DFT results

Boltzmann equation in r²SCAN+rVV10 gives monoclinic Rb2InGe4As7 in Cm a proportion of κ_L due to wave-like phonon tunnelling at 300 K (Boltzmann equation, r2SCAN) of 4.00 % and a mode-averaged phonon linewidth normalized by frequency at 300 K in r2SCAN with van der Waals corrections of 1.3 %.
As measured, Cu2ZnSnS4 (I-42m) has a thermal conductivity of 3 W/(m K) (300 K, measured total conductivity of a poor electrical conductor). Boltzmann equation in r²SCAN gives stannite-type CZTS a proportion of κ_L due to wave-like phonon tunnelling at 300 K (Boltzmann equation, r2SCAN) of 1.62 %, a highest-to-lowest directional ratio of lattice thermal conductivity κ_l at 300 K obtained by solving the BTE with r2SCAN force constants of 1.05, a minimum principal component of κ_ph(300 K) from the BTE at the r²SCAN level of 9.51 W/mK, a ⟨Γ/ω⟩ (phonon BTE, r2SCAN, 300 K) of 1.98 %, an orientation-averaged phonon thermal conductivity at 300 K from r²SCAN Boltzmann transport calculations of 9.84 W/mK and a direction-averaged κ_L (r2SCAN, 300 K, 20 nm grains) of 2.12 W/mK.
Boltzmann equation in r²SCAN predicts that CdBeTe2 in I-42d has a proportion of κ_L due to wave-like phonon tunnelling at 300 K (Boltzmann equation, r2SCAN) of 1.50 %, a highest-to-lowest directional ratio of lattice thermal conductivity κ_l at 300 K obtained by solving the BTE with r2SCAN force constants of 1.16, a minimum principal component of κ_ph(300 K) from the BTE at the r²SCAN level of 5.84 W/mK, a ⟨Γ/ω⟩ (phonon BTE, r2SCAN, 300 K) of 0.83 % and an orientation-averaged phonon thermal conductivity at 300 K from r²SCAN Boltzmann transport calculations of 6.46 W/mK.
Boltzmann equation in r²SCAN+rVV10 predicts that tetragonal Ga4GeSb2Te in I-42m has a proportion of κ_L due to wave-like phonon tunnelling at 300 K (Boltzmann equation, r2SCAN) of 0.82 %, a highest-to-lowest directional ratio of lattice thermal conductivity κ_l at 300 K obtained by solving the BTE with r2SCAN force constants of 1.13, a minimum principal component of κ_ph(300 K) from the BTE at the r²SCAN level of 12.35 W/mK, a ⟨Γ/ω⟩ (phonon BTE, r2SCAN, 300 K) of 0.76 %, an orientation-averaged phonon thermal conductivity at 300 K from r²SCAN Boltzmann transport calculations of 13.46 W/mK and an average κ_lat (r2SCAN+vdW, 300 K, grain size 20 nm) of 2.89 W/mK.
Boltzmann equation in r²SCAN gives tetragonal TbPO4 (terbium phosphate) in I4_1/amd a proportion of κ_L due to wave-like phonon tunnelling at 300 K (Boltzmann equation, r2SCAN) of 1.00 %, a highest-to-lowest directional ratio of lattice thermal conductivity κ_l at 300 K obtained by solving the BTE with r2SCAN force constants of 1.35, a minimum principal component of κ_ph(300 K) from the BTE at the r²SCAN level of 14.15 W/mK, a ⟨Γ/ω⟩ (phonon BTE, r2SCAN, 300 K) of 1.00 % and a mean phonon thermal conductivity at 300 K calculated with the r2SCAN functional of 15.8 W/mK.
Boltzmann equation in r²SCAN+rVV10 gives orthorhombic Ba3AlP3 in Cmce a proportion of κ_L due to wave-like phonon tunnelling at 300 K (Boltzmann equation, r2SCAN) of 11.76 %, a highest-to-lowest directional ratio of lattice thermal conductivity κ_l at 300 K obtained by solving the BTE with r2SCAN force constants of 1.20, a minimum principal component of κ_ph(300 K) from the BTE at the r²SCAN level of 1.37 W/mK, a ⟨Γ/ω⟩ (phonon BTE, r2SCAN, 300 K) of 2.65 % and an isotropically averaged lattice contribution to the thermal conductivity at 300 K (vdW-corrected r2SCAN) of 1.52 W/mK.
Boltzmann equation in r²SCAN gives Zn3BeTe4 in P-43m a proportion of κ_L due to wave-like phonon tunnelling at 300 K (Boltzmann equation, r2SCAN) of 0.87 %, a highest-to-lowest directional ratio of lattice thermal conductivity κ_l at 300 K obtained by solving the BTE with r2SCAN force constants of 1.00, a minimum principal component of κ_ph(300 K) from the BTE at the r²SCAN level of 15.30 W/mK, a ⟨Γ/ω⟩ (phonon BTE, r2SCAN, 300 K) of 0.66 % and a mean phonon thermal conductivity at 300 K calculated with the r2SCAN functional of 15.3 W/mK.
Boltzmann equation in r²SCAN gives orthorhombic LaScO3 in Pnma a proportion of κ_L due to wave-like phonon tunnelling at 300 K (Boltzmann equation, r2SCAN) of 8.54 %, a r2SCAN anisotropy ratio (max/min) of the lattice thermal conductivity κ_L at 300 K of 1.17, a smallest principal value of the lattice thermal conductivity tensor at 300 K calculated with the r²SCAN functional of 4.71 W/mK, a mean phonon Γ/ω (r2SCAN, 300 K) of 2.6 % and an orientation-averaged phonon thermal conductivity at 300 K from r²SCAN Boltzmann transport calculations of 5.13 W/mK.
Boltzmann equation in r²SCAN predicts that Sr-åkermanite (strontium magnesium disilicate) has a proportion of κ_L due to wave-like phonon tunnelling at 300 K (Boltzmann equation, r2SCAN) of 17.08 %, a highest-to-lowest directional ratio of lattice thermal conductivity κ_l at 300 K obtained by solving the BTE with r2SCAN force constants of 1.41, a minimum principal component of κ_ph(300 K) from the BTE at the r²SCAN level of 2.24 W/mK, a mean phonon Γ/ω (r2SCAN, 300 K) of 2.9 % and an orientation-averaged phonon thermal conductivity at 300 K from r²SCAN Boltzmann transport calculations of 2.86 W/mK.
Boltzmann equation in r²SCAN gives zircon-type ScPO4 in I41/amd a proportion of κ_L due to wave-like phonon tunnelling at 300 K (Boltzmann equation, r2SCAN) of 3.77 %, a highest-to-lowest directional ratio of lattice thermal conductivity κ_l at 300 K obtained by solving the BTE with r2SCAN force constants of 1.55, a smallest principal value of the lattice thermal conductivity tensor at 300 K calculated with the r²SCAN functional of 14.4 W/mK, a ⟨Γ/ω⟩ (phonon BTE, r2SCAN, 300 K) of 1.09 % and an orientation-averaged phonon thermal conductivity at 300 K from r²SCAN Boltzmann transport calculations of 17.03 W/mK.
Boltzmann equation in r²SCAN+rVV10 gives monoclinic Cd3Te2Se in Cc a proportion of κ_L due to wave-like phonon tunnelling at 300 K (Boltzmann equation, r2SCAN) of 4.47 %, a highest-to-lowest directional ratio of lattice thermal conductivity κ_l at 300 K obtained by solving the BTE with r2SCAN force constants of 1.14, a minimum principal component of κ_ph(300 K) from the BTE at the r²SCAN level of 3.19 W/mK, a ⟨Γ/ω⟩ (phonon BTE, r2SCAN, 300 K) of 3.48 % and an orientation-averaged phonon thermal conductivity at 300 K from r²SCAN Boltzmann transport calculations of 3.45 W/mK.
Boltzmann equation in r²SCAN gives MgCdO2 in R-3m a proportion of κ_L due to wave-like phonon tunnelling at 300 K (Boltzmann equation, r2SCAN) of 3.80 %, a highest-to-lowest directional ratio of lattice thermal conductivity κ_l at 300 K obtained by solving the BTE with r2SCAN force constants of 1.12, a minimum principal component of κ_ph(300 K) from the BTE at the r²SCAN level of 8.10 W/mK, a ⟨Γ/ω⟩ (phonon BTE, r2SCAN, 300 K) of 2.55 % and an orientation-averaged phonon thermal conductivity at 300 K from r²SCAN Boltzmann transport calculations of 8.73 W/mK.
Boltzmann equation in r²SCAN+rVV10 predicts that orthorhombic Mg2ZnSeS2 in Cmc2_1 has a proportion of κ_L due to wave-like phonon tunnelling at 300 K (Boltzmann equation, r2SCAN) of 1.36 %, a highest-to-lowest directional ratio of lattice thermal conductivity κ_l at 300 K obtained by solving the BTE with r2SCAN force constants of 1.23, a minimum principal component of κ_ph(300 K) from the BTE at the r²SCAN level of 10.22 W/mK, a ⟨Γ/ω⟩ (phonon BTE, r2SCAN, 300 K) of 1.01 % and an isotropically averaged lattice contribution to the thermal conductivity at 300 K (vdW-corrected r2SCAN) of 11.1 W/mK.
Boltzmann equation in r²SCAN gives orthorhombic K2MgO2 in Ibam a proportion of κ_L due to wave-like phonon tunnelling at 300 K (Boltzmann equation, r2SCAN) of 14.00 %, a highest-to-lowest directional ratio of lattice thermal conductivity κ_l at 300 K obtained by solving the BTE with r2SCAN force constants of 5.04, a minimum principal component of κ_ph(300 K) from the BTE at the r²SCAN level of 1.21 W/mK, a ⟨Γ/ω⟩ (phonon BTE, r2SCAN, 300 K) of 4.70 %, an orientation-averaged phonon thermal conductivity at 300 K from r²SCAN Boltzmann transport calculations of 2.97 W/mK and a direction-averaged κ_L (r2SCAN, 300 K, 20 nm grains) of 2.37 W/mK.
Boltzmann equation in r²SCAN predicts that orthorhombic Mg2ZnSe2S in Cmc2_1 has a proportion of κ_L due to wave-like phonon tunnelling at 300 K (Boltzmann equation, r2SCAN) of 1.27 %, a r2SCAN anisotropy ratio (max/min) of the lattice thermal conductivity κ_L at 300 K of 1.13, a smallest principal value of the lattice thermal conductivity tensor at 300 K calculated with the r²SCAN functional of 9.84 W/mK, a mean phonon Γ/ω (r2SCAN, 300 K) of 1.1 % and an orientation-averaged phonon thermal conductivity at 300 K from r²SCAN Boltzmann transport calculations of 10.61 W/mK.
Boltzmann equation in r²SCAN predicts that double perovskite Sr2CdWO6 in P2_1/c has a proportion of κ_L due to wave-like phonon tunnelling at 300 K (Boltzmann equation, r2SCAN) of 17.56 %, a highest-to-lowest directional ratio of lattice thermal conductivity κ_l at 300 K obtained by solving the BTE with r2SCAN force constants of 1.17, a smallest principal value of the lattice thermal conductivity tensor at 300 K calculated with the r²SCAN functional of 2.52 W/mK, a ⟨Γ/ω⟩ (phonon BTE, r2SCAN, 300 K) of 3.80 % and an orientation-averaged phonon thermal conductivity at 300 K from r²SCAN Boltzmann transport calculations of 2.70 W/mK.
Boltzmann equation in r²SCAN+rVV10 predicts that RuAsTe in P21/c has a proportion of κ_L due to wave-like phonon tunnelling at 300 K (Boltzmann equation, r2SCAN) of 0.46 %, a highest-to-lowest directional ratio of lattice thermal conductivity κ_l at 300 K obtained by solving the BTE with r2SCAN force constants of 1.17, a minimum principal component of κ_ph(300 K) from the BTE at the r²SCAN level of 22.07 W/mK, a ⟨Γ/ω⟩ (phonon BTE, r2SCAN, 300 K) of 0.19 % and an orientation-averaged phonon thermal conductivity at 300 K from r²SCAN Boltzmann transport calculations of 24.23 W/mK.
Boltzmann equation in r²SCAN gives tetragonal ZnIn2SnP4 in I-42m a proportion of κ_L due to wave-like phonon tunnelling at 300 K (Boltzmann equation, r2SCAN) of 0.18 %, a highest-to-lowest directional ratio of lattice thermal conductivity κ_l at 300 K obtained by solving the BTE with r2SCAN force constants of 1.01, a minimum principal component of κ_ph(300 K) from the BTE at the r²SCAN level of 38.14 W/mK, a ⟨Γ/ω⟩ (phonon BTE, r2SCAN, 300 K) of 0.33 % and a mean phonon thermal conductivity at 300 K calculated with the r2SCAN functional of 38.31 W/mK.
Boltzmann equation in r²SCAN gives monoclinic Ba3P14 in P2_1/c a proportion of κ_L due to wave-like phonon tunnelling at 300 K (Boltzmann equation, r2SCAN) of 18.19 %, a highest-to-lowest directional ratio of lattice thermal conductivity κ_l at 300 K obtained by solving the BTE with r2SCAN force constants of 1.43, a minimum principal component of κ_ph(300 K) from the BTE at the r²SCAN level of 0.60 W/mK, a ⟨Γ/ω⟩ (phonon BTE, r2SCAN, 300 K) of 2.65 % and an orientation-averaged phonon thermal conductivity at 300 K from r²SCAN Boltzmann transport calculations of 0.71 W/mK.
Boltzmann equation in r²SCAN gives tetragonal LiSiBO4 in I-4 a proportion of κ_L due to wave-like phonon tunnelling at 300 K (Boltzmann equation, r2SCAN) of 0.78 %, a highest-to-lowest directional ratio of lattice thermal conductivity κ_l at 300 K obtained by solving the BTE with r2SCAN force constants of 1.05, a minimum principal component of κ_ph(300 K) from the BTE at the r²SCAN level of 27.01 W/mK, a ⟨Γ/ω⟩ (phonon BTE, r2SCAN, 300 K) of 0.83 % and a mean phonon thermal conductivity at 300 K calculated with the r2SCAN functional of 27.96 W/mK.
Experimentally, AlN (P63mc) has a thermal conductivity of 260 W/(m K) (substrate ceramic). Boltzmann equation in r²SCAN gives wurtzite AlN in P63mc a proportion of κ_L due to wave-like phonon tunnelling at 300 K (Boltzmann equation, r2SCAN) of 0.03 %, a highest-to-lowest directional ratio of lattice thermal conductivity κ_l at 300 K obtained by solving the BTE with r2SCAN force constants of 1.12, a minimum principal component of κ_ph(300 K) from the BTE at the r²SCAN level of 311.57 W/mK, a ⟨Γ/ω⟩ (phonon BTE, r2SCAN, 300 K) of 0.19 % and a mean phonon thermal conductivity at 300 K calculated with the r2SCAN functional of 336.94 W/mK.
Boltzmann equation in r²SCAN+rVV10 predicts that orthorhombic Pr3GaTe2 in Fddd has a proportion of κ_L due to wave-like phonon tunnelling at 300 K (Boltzmann equation, r2SCAN) of 6.00 % and a ⟨Γ/ω⟩ (phonon BTE, r2SCAN, 300 K) of 0.50 %.
Boltzmann equation in r²SCAN gives tetragonal La2SnO in P4/nmm a proportion of κ_L due to wave-like phonon tunnelling at 300 K (Boltzmann equation, r2SCAN) of 2.00 % and a ⟨Γ/ω⟩ (phonon BTE, r2SCAN, 300 K) of 1.30 %.
Boltzmann equation in r²SCAN gives monoclinic Ca2LaFe2GaO8 in Pm a proportion of κ_L due to wave-like phonon tunnelling at 300 K (Boltzmann equation, r2SCAN) of 22.13 % and a ⟨Γ/ω⟩ (phonon BTE, r2SCAN, 300 K) of 3.10 %.
Boltzmann equation in r²SCAN predicts that rhombohedral HgGaSbTe in R3m has a proportion of κ_L due to wave-like phonon tunnelling at 300 K (Boltzmann equation, r2SCAN) of 3.54 % and a ⟨Γ/ω⟩ (phonon BTE, r2SCAN, 300 K) of 3.87 %.
Boltzmann equation in r²SCAN gives trigonal CaAs2O6 in P-31m a proportion of κ_L due to wave-like phonon tunnelling at 300 K (Boltzmann equation, r2SCAN) of 1.91 %, a highest-to-lowest directional ratio of lattice thermal conductivity κ_l at 300 K obtained by solving the BTE with r2SCAN force constants of 2.79, a minimum principal component of κ_ph(300 K) from the BTE at the r²SCAN level of 7.81 W/mK, a ⟨Γ/ω⟩ (phonon BTE, r2SCAN, 300 K) of 0.85 % and a mean phonon thermal conductivity at 300 K calculated with the r2SCAN functional of 17.11 W/mK.
As measured, CuGaTe2 (I-42d) has a thermal conductivity of 5.5 W/(m K) (polycrystal, 97% dense, 300 K, absolute steady-state method). Boltzmann equation in r²SCAN gives chalcopyrite copper gallium telluride a proportion of κ_L due to wave-like phonon tunnelling at 300 K (Boltzmann equation, r2SCAN) of 1.25 %, a highest-to-lowest directional ratio of lattice thermal conductivity κ_l at 300 K obtained by solving the BTE with r2SCAN force constants of 1.00, a minimum principal component of κ_ph(300 K) from the BTE at the r²SCAN level of 11.74 W/mK, a ⟨Γ/ω⟩ (phonon BTE, r2SCAN, 300 K) of 1.01 % and an orientation-averaged phonon thermal conductivity at 300 K from r²SCAN Boltzmann transport calculations of 11.75 W/mK.
Boltzmann equation in r²SCAN predicts that monoclinic HgWO4 (mercury tungstate) in P2/c has a proportion of κ_L due to wave-like phonon tunnelling at 300 K (Boltzmann equation, r2SCAN) of 11.50 %, a r2SCAN anisotropy ratio (max/min) of the lattice thermal conductivity κ_L at 300 K of 3.03, a smallest principal value of the lattice thermal conductivity tensor at 300 K calculated with the r²SCAN functional of 1.31 W/mK, a mean phonon Γ/ω (r2SCAN, 300 K) of 3.1 % and an orientation-averaged phonon thermal conductivity at 300 K from r²SCAN Boltzmann transport calculations of 2.57 W/mK.
Boltzmann equation in r²SCAN predicts that monoclinic InAl2P3 in Cc has a proportion of κ_L due to wave-like phonon tunnelling at 300 K (Boltzmann equation, r2SCAN) of 0.45 %, a highest-to-lowest directional ratio of lattice thermal conductivity κ_l at 300 K obtained by solving the BTE with r2SCAN force constants of 1.21, a minimum principal component of κ_ph(300 K) from the BTE at the r²SCAN level of 21.69 W/mK, a ⟨Γ/ω⟩ (phonon BTE, r2SCAN, 300 K) of 0.48 % and an orientation-averaged phonon thermal conductivity at 300 K from r²SCAN Boltzmann transport calculations of 24.39 W/mK.
Boltzmann equation in r²SCAN+rVV10 predicts that orthorhombic MgCd2S3 in Imm2 has a proportion of κ_L due to wave-like phonon tunnelling at 300 K (Boltzmann equation, r2SCAN) of 1.09 %, a highest-to-lowest directional ratio of lattice thermal conductivity κ_l at 300 K obtained by solving the BTE with r2SCAN force constants of 1.50, a minimum principal component of κ_ph(300 K) from the BTE at the r²SCAN level of 6.75 W/mK, a ⟨Γ/ω⟩ (phonon BTE, r2SCAN, 300 K) of 1.24 % and an orientation-averaged phonon thermal conductivity at 300 K from r²SCAN Boltzmann transport calculations of 8.23 W/mK.
Boltzmann equation in r²SCAN gives orthorhombic calcium hafnate a proportion of κ_L due to wave-like phonon tunnelling at 300 K (Boltzmann equation, r2SCAN) of 10.00 %, a highest-to-lowest directional ratio of lattice thermal conductivity κ_l at 300 K obtained by solving the BTE with r2SCAN force constants of 1.17, a minimum principal component of κ_ph(300 K) from the BTE at the r²SCAN level of 4.47 W/mK, a ⟨Γ/ω⟩ (phonon BTE, r2SCAN, 300 K) of 2.30 % and a mean phonon thermal conductivity at 300 K calculated with the r2SCAN functional of 4.91 W/mK.
Boltzmann equation in r²SCAN+rVV10 gives trigonal SrPdTeO6 in P312 a proportion of κ_L due to wave-like phonon tunnelling at 300 K (Boltzmann equation, r2SCAN) of 1.00 %, a highest-to-lowest directional ratio of lattice thermal conductivity κ_l at 300 K obtained by solving the BTE with r2SCAN force constants of 2.44, a minimum principal component of κ_ph(300 K) from the BTE at the r²SCAN level of 5.05 W/mK, a ⟨Γ/ω⟩ (phonon BTE, r2SCAN, 300 K) of 0.80 % and an isotropically averaged lattice contribution to the thermal conductivity at 300 K (vdW-corrected r2SCAN) of 9.91 W/mK.